- AlLiO8W2 (#3): PBE unit-cell edge length a 4.590 angstrom, b lattice parameter 5.656 angstrom, c-axis lattice parameter 4.894 angstrom, density ρ 6.922 g/cm^3, average nearest-neighbor distance 1.873 angstrom, average bond length from Al to its 6 closest atoms 1.944 angstrom
- Al2As3Ga (#156), neutral arsenic vacancy (next to 3 Al and 1 Ga), supercell of 24 atoms: PBEsol (remark: doubtful: the moment doesn't fit the electron count, so bands are partly filled on this k-mesh) calculated energy separation between the highest filled and lowest empty states 0.000 eV
- SeS (P4/mmm), (001) surface, 16.5 Å film: vdW-DF2 vacuum work function 5.60 eV
- Si8Ta3Ti (#21): r2SCAN unit-cell edge length a 8.386 angstrom, b lattice parameter 8.617 angstrom, c-axis lattice parameter 4.775 angstrom
- Li2O6TiW (#146), neutral tungsten vacancy, 40-atom supercell, elemental reference states: PBE defect formation energy 12.33 eV
- AsCoNiSb (#156): SevenNet-l3i5 (machine-learned potential) (remark: without LO-TO splitting) highest optical phonon frequency at Γ 255 cm^-1
- B1 aluminum nitride(110), slab thickness = 4.3 Å: HSE06 E_vac − E_CBM 4.28 eV [expt.: AlN (wurtzite, P63mc): electron affinity = 1.9 eV (298 K)]
- LaO14Ta2Y5 (#12): PBEsol V/N 13.1 Å³/atom
- zinc blende Si0.5Ge0.5(110) (#216), 11.8 Å thick hydrogen-passivated film: HSE06@PBE calculated bandgap 1.57 eV [expt.: Si0.5Ge0.5 (alloy, amorphous): optical gap = 1.45 eV (film, hydrogenated a-Si,Ge:H, about 50 at.% Ge, glow discharge, Tauc plot)]
- GaAlN2 (P3m1), (11-20) surface, 6.3 Å film: PBE (remark: doubtful: it includes the strain energy of another functional's geometry) surface energy σ 2.00 J m-2
- ordered W0.5Mo0.5S0.5Te1.5 (#156), neutral molybdenum on the sulfur site, supercell of 24 atoms: rev-vdW-DF2 M_tot per cell 0.055 μ_B, maximum local spin moment 0.027 μ_B
- mercury telluride (#216): PET-OMAD-S (machine-learned potential) G_Hill 8.85 GPa, Hill-averaged Young's modulus 24.61 GPa, C11 42.46 GPa, C12 34.82 GPa, C44 15.36 GPa, isotropic Poisson ratio (VRH) 0.390 [expt.: shear modulus = 14.7 GPa, Young's modulus = 39.4 GPa (290 K, Hill average from single-crystal stiffnesses), C11 = 54.8 GPa (zincblende, 290 K), C12 = 36.6 GPa (zinc blende, 300 K), C44 = 21.16 GPa (single crystal, 290 K, ultrasonic), Poisson's ratio = 0.344 (isotropic average of measured elastic constants)]
- Heusler GeMnRh2: PBE electronic density of states near the Fermi level (within about 0.2 eV) 0.505 states/eV per atom, ⟨v_F⟩ 3.918 10⁵ m/s, electron spin polarization in an energy window around E_F 8.60 %, maximum local spin moment 3.587 μ_B
- O6Si2Sn (#5): PBE V/N 14.9 Å³/atom
- RhCoPt2 (C2/m): PBEsol V/N 13.7 Å³/atom
- Ag2CoSn (#216): PBEsol electronic density of states near the Fermi level (within about 0.2 eV) 0.717 states/eV per atom, ⟨v_F⟩ 4.293 10⁵ m/s, electron spin polarization in an energy window around E_F -41.16 %, maximum local spin moment 0.899 μ_B
- ordered In0.4Ga0.4Al0.2P0.8As0.2 (#8): PET-OMat-S+D3(BJ) (machine-learned potential) compression modulus 72 GPa
- AuPd (#166): PBE (remark: doubtful) electronic density of states near the Fermi level (within about 0.4 eV) 0.607 states/eV per atom
- ordered Ba0.5Sr0.5Pd2As2 (#12), zinc dopant on an arsenic site (site 1 of 2), on 1 of 12 sublattice sites: PBE electronic density of states near the Fermi level (within about 0.4 eV) 0.492 states/eV per atom
- AsPSe10Ti2Tl2 (#8): AM05 (remark: doubtful) CBM effective mass 0.85 m_e
- Cu2SO4 (Fddd), sheet, 3 layers: rVV10 E_vac − E_CBM 3.99 eV
- TiMoWSnS8 (P-1): PBE (remark: doubtful: the cell and its end members may not have kept one structure) ΔE_mix vs. C2/m TiMo2SnS8 and C2/m TiW2SnS8 -1.754 meV atom⁻¹
- BaCuO3Sr(100) (#59), slab thickness = 3.7 Å: PBE (remark: doubtful) maximum local spin moment 0.136 μ_B
- Cu3Li (#139), neutral copper vacancy (site 2 of 2), supercell of 32 atoms: r2SCAN average outward relaxation of the first-neighbor shell around the defect -0.007 angstrom, displacement d_max of the most displaced host atom 0.136 angstrom
- ordered ScTa0.5Nb0.5O4(001) (#71), slab thickness = 10.3 Å: PBE calculated minimum direct band gap 2.025 eV
- ordered Sn1.5Si0.5GeC (#35): r2SCAN V/N 19.8 Å³/atom
- copper(I) iodide (#156): GLLB-SC directionally averaged hole effective mass (harmonic mean) 0.571 m_e [expt.: CuI (γ, F-43m): hole mass = 1.4 m_e]
- vanadium dioxide, film with its surfaces parallel to the (100) planes, thickness t ≈ 9 Å: r2SCAN vacuum work function 6.03 eV
- zinc-blende AlAs (F-43m): r2SCAN V/N 22.9 Å³/atom [expt.: volume = 22.67 Å³/atom (diffraction)]
- Nb6AlSiC4 (P-6m2), neutral Al vacancy, 48-atom cell, from the pure elements: PBE defect formation energy 2.78 eV
- FeCo2O4 (Fd-3m): rSCAN (remark: doubtful: it includes the strain energy of another functional's geometry) ΔH_f -1.16 eV per atom
- zinc-blende BP (F-43m), (110) surface, 6.4 Å film: PBEsol IP 5.78 eV